Crystal	Space group	Case	expt.	Functional	Remark	Result
CuPt-ordered In0.5Ga0.5Sb	-	-	-	PBE	-	atomic volume 33.3 A^3/atom
Cs2PtC2	P-3m1	-	-	PBEsol	-	formation energy from the elements -0.05 eV/atom
PbGeSe2Te	-	sheet, two layers, turned 180°, Se over Se	-	LDA	-	N(E) within ~0.2 eV of EF 0.650 states/eV per atom
In2SbBi	No. 160	-	-	PET-MAD-S 1.6 (machine-learned potential)	-	formation energy from the elements -0.16 eV/atom
RuNiGeSi	No. 1	2 + 2 superlattice	-	MACE-MPA-0 (machine-learned potential)	-	compression modulus 172 GPa
cubic Laves phase Zn2Hf	-	-	-	PBE	doubtful	N(E) within ~0.4 eV of EF 0.912 states/eV per atom
ordered AlAs0.5P0.5	No. 156	4 + 4 superlattice	-	PBEsol	-	direction-averaged hole mass mh (harmonic mean) 0.374 m0
SnGeSi6	P3m1	2 + 2 superlattice	-	MACE-MPA-0 (machine-learned potential)	-	atomic volume 22.5 A^3/atom
FeMnC2O6	No. 155	2 + 2 superlattice	-	r²SCAN	not the ground state	calculated bandgap 0.00 eV
PbCl2	-	sheet, two layers, turned 180°, Cl over Cl	-	LDA	-	E_vac − E_CBM 4.40 eV
YLaGd2O6	No. 156	1 + 1 superlattice	-	PBEsol	-	atomic volume 14.2 A^3/atom
Bi2Se2Te	-	sheet, two layers, parallel, Se over Bi	-	LDA	-	ionisation energy 5.76 eV
AlGaP2	P-4m2	4 + 4 superlattice	-	revPBE	-	direction-averaged hole mass mh (harmonic mean) 0.316 m0
Ir4RuTiW2	No. 25	2 + 2 superlattice	-	PBEsol	-	N(E) within ~0.4 eV of EF 0.750 states/eV per atom
ZnInSiN3	No. 9	-	-	PET-OMat-S+D3(BJ) (machine-learned potential)	-	formation energy from the elements -0.61 eV/atom
InBAl2Sb2AsP	Pmm2	1 + 1 superlattice	-	PBEsol	-	formation energy from the elements 0.02 eV/atom
Zr2GeSiS2	P-4m2	-	-	PW91	doubtful: it includes the strain energy of another functional's geometry	formation energy from the elements -1.20 eV/atom
Hf2PbBaO6	No. 123	-	-	HSE06@PBE	-	calculated bandgap 4.86 eV
VNbTa2C2	No. 156	1 + 1 superlattice	-	SevenNet-0 (machine-learned potential)	-	atomic volume 13.5 A^3/atom
half-Heusler SnPdHf	-	-	volume = 20.83 Å³/atom (diffraction)	PBEsol	-	atomic volume 20.6 A^3/atom
SnZrS3Te	No. 1	3 + 3 superlattice	-	r²SCAN	-	electron effective mass m* 1.33 m0
Ca4AsPO	No. 107	1 + 1 superlattice	-	revPBE	-	direction-averaged hole mass mh (harmonic mean) 0.397 m0
MgLiNaGeO4	No. 12	2 + 2 superlattice	-	PBEsol	-	electron effective mass m* 0.37 m0
ZrTaSi2	Pmn21	-	-	PBE	-	mass per unit volume 8.264 g/cm3; average nearest-neighbour interatomic distance 2.553 Å; unit-cell edge length a 3.789 Å; cell length b 6.750 Å; c-axis lattice parameter 5.160 Å; Ta–neighbour distance averaged over the 7 closest atoms 2.682 Å
Bi2SSe2	-	sheet	-	HSE06+D3(BJ)	-	calculated smallest direct gap 1.791 eV
ScGaS3	-	sheet	-	PBE+D3(BJ)	-	unit-cell edge length a 3.692 Å; average nearest-neighbour interatomic distance 2.337 Å; distance between the outermost atomic planes 6.039 Å
K2TeCl6	Fm-3m	-	-	PBE	-	electron effective mass m* 0.45 m0
ZrS2	-	sheet, two layers, parallel, S over a deeper S	-	optB88-vdW	-	calculated smallest direct gap 1.656 eV
InGaS2	-	sheet, two layers, parallel, S over Ga	-	PBE+D3(BJ)	doubtful	ionisation energy 5.69 eV
TiHfPb2N4	No. 26	2 + 2 superlattice	-	PBEsol	-	direction-averaged hole mass mh (harmonic mean) 0.605 m0; arithmetic mean of the Voigt and Reuss shear moduli 35.15 GPa; Young's modulus E in the Hill approximation 92.22 GPa; νH 0.312; isotropic aggregate VP 3.849 km s⁻¹; transverse wave speed cT in a polycrystalline solid 2.012 km s⁻¹
NbZrHfN3	No. 156	-	-	PET-OMat-S (machine-learned potential)	-	formation energy from the elements -1.54 eV/atom
Ta2WCo	Fm-3m	-	-	LDA	-	N(E) within ~0.4 eV of EF 0.820 states/eV per atom; spin polarization near the Fermi level 9.87 %; largest local magnetic moment (spin contribution) 0.706 μB